PET-MAD-S 1.6 (machine-learned potential) gives Ca4N2BrI (space group R-3m) an elastic modulus C44 of 33.18 GPa, a Voigt-Reuss-Hill Poisson ratio ν_VRH of 0.214, a longitudinal sound speed in the polycrystalline material of 5.317 km s⁻¹, a polycrystalline shear wave velocity of 3.207 km s⁻¹ and a Debye temperature from elastic constants of 379.2 K.
LDA gives rock-salt GaN (space group Fm-3m) a mean atomic volume of 9.3 Å³/atom. Experiment gives GaN (P63mc) a volume of 11.52 Å³/atom (diffraction).
PBEsol gives Rb2H4SeSI2 (space group Pmm2) a hole effective mass (harmonic mean over directions) of 0.798 mₑ, a highest Γ-point phonon frequency of the simulation cell of 2357 cm-1 and an enthalpy of mixing ΔH_mix from the Pmma end members RbH2SeI and RbH2SI of 0.128 meV/atom.
SevenNet-l3i5 (machine-learned potential) predicts that TaTiC (space group R3m) has a mean atomic volume of 13.7 Å³/atom.
r2SCAN+D3(BJ) gives β-beryllium oxide a mean atomic volume of 7.0 Å³/atom. In the lab, it shows a volume of 6.97 Å³/atom (diffraction).
PBEsol predicts that Pd2Ba (space group P6/mmm) has a mass per unit volume of 7.769 g/cm3, an average nearest-neighbor distance of 2.829 Å, a cell length a of 4.426 Å, a lattice constant c of 4.412 Å and an average distance from the Pd site to its 3 nearest neighbors of 2.555 Å.
AM05 gives Ag2BiAsO6 (space group C2) a mean atomic volume of 13.9 Å³/atom.
MACE-MPA-0 (machine-learned potential) predicts that InMgZr2 (space group I4/mmm) (remark: without LO-TO splitting) has a top zone-centre optical mode of 246 cm-1.
r2SCAN gives In2CdGeSb2As2 (space group Fmm2) a mean atomic volume of 30.1 Å³/atom.
PBEsol gives NbMoS2Se2 (space group P-6m2) (remark: doubtful: it includes the strain energy of another functional's geometry) an E_f of -0.92 eV atom⁻¹.
mBJ predicts that Zn3CdSe3Te (space group P3m1) has an average electron effective mass of 0.19 mₑ.
rMGGAC gives kesterite Cu2ZnGeS4 (space group I-4) (+3% biaxial strain in the (100) plane) (remark: doubtful: the run may have ended in a false, metastable or unconverged electronic or spin state) a calculated E_g of 1.19 eV. Measurements on unstrained Cu2ZnGeS4 (kesterite, I-4) find an optical gap of 1.85 eV (powder, 298 K, direct-transition Tauc plot, synthesized with 5% sulfur excess, diffuse reflectance).
HSE06 predicts that Ga2BAlN3P (space group Pm) has a calculated E_g of 1.91 eV.
r2SCAN predicts that Bi3Ni2In4Ag2Sb (space group C2) has an avg. distance from Bi to its 15 NNs of 3.390 Å and an avg. distance from Sb to its 15 NNs of 3.335 Å.
r2SCAN predicts that GaIn2As2Sb (space group P3m1) (ε_[0001] = +1.6%, uniaxial) has a mean atomic volume of 29.0 Å³/atom.
PET-OMat-S (machine-learned potential) predicts that Zn5CuY (space group P4/mmm) has an E_f of -0.18 eV atom⁻¹.
r2SCAN predicts that ZnSnBaSb2 (space group Cmc2_1) (at 1 GPa) has an electronic DOS in a window of about ±0.2 eV centered on the Fermi energy of 0.093 states/eV per atom.
r2SCAN+D3(BJ) gives silica (space group P-3m1) a lowest Γ-point phonon frequency excluding acoustic modes (imaginary reported as negative) of 568.4 cm-1.
r2SCANh predicts that In4Se5S (space group Cm) (ε_[010] = +2.4%, uniaxial) has a calculated E_g of 1.24 eV.
r2SCAN+D3(BJ) predicts that Al3Ga5TeSe7 (space group P3m1) (-2.25% equibiaxial strain in (0001)) has a cell length a of 3.707 Å, a lattice constant c of 33.03 Å, a mass per unit volume of 4.691 g/cm3, an average nearest-neighbor distance of 2.444 Å, a distance from selenium to the closest atom in its first coordination shell of 2.430 Å and a maximum distance from Se to its first-shell neighbors of 2.442 Å.
MACE-MPA-0 (machine-learned potential) predicts that GaAl5N5P (space group P3m1) (+2% biaxial strain in the (0001) plane) has a strain-induced change in total energy of 8.672 meV/atom and a mean in-plane stress σ_∥ (positive = tensile) of 5.782 GPa.
SCAN predicts that PdSrF6 (space group R-3m) has a calculated smallest valence-to-conduction band gap at the same k-point of 2.741 eV.
PBEsol predicts that ZnCaN (space group P4_2/mmc) has an E_f of -0.44 eV atom⁻¹.
r2SCAN+D3(BJ) gives NbSeS4 (space group C2/c) an E_f of -0.52 eV atom⁻¹.
r2SCAN predicts that Fe2SiGe (space group P4/mmm) has a mean atomic volume of 10.9 Å³/atom.
r2SCAN gives RhBa (space group P6_3/mmc) an E_f of -0.21 eV atom⁻¹.
rVV10 predicts that NiMnSe2 (space group P-4m2) has an E_f of -0.26 eV atom⁻¹.
r2SCAN predicts that MoSi2-type PdTi2 (uniaxially strained by -2.25% along [100], zero transverse strain) has an electronic DOS in a window of about ±0.2 eV centered on the Fermi energy of 0.588 states/eV per atom, a Fermi-surface average of v_F of 4.403 10⁵ m/s, a strain-induced change in total energy of 6.427 meV/atom and a uniaxial stress (tension positive) of -5.861 GPa.
MGGAC predicts that Ca3STe2 (space group P-3m1) has a calculated smallest valence-to-conduction band gap at the same k-point of 3.214 eV.
PET-MAD-S 1.6 (machine-learned potential) predicts that Mg3Se2Te (space group Imm2) has a bulk modulus B_0 of 43 GPa.
PBEsol gives YLa3O4F4 (space group I4mm) a mean atomic volume of 15.1 Å³/atom.
PBEsol+D3 gives HgSr2P2 (space group I4/mmm) (remark: doubtful: the gap is so narrow that the bands may be crossed or inverted) a calculated E_g of 0.09 eV.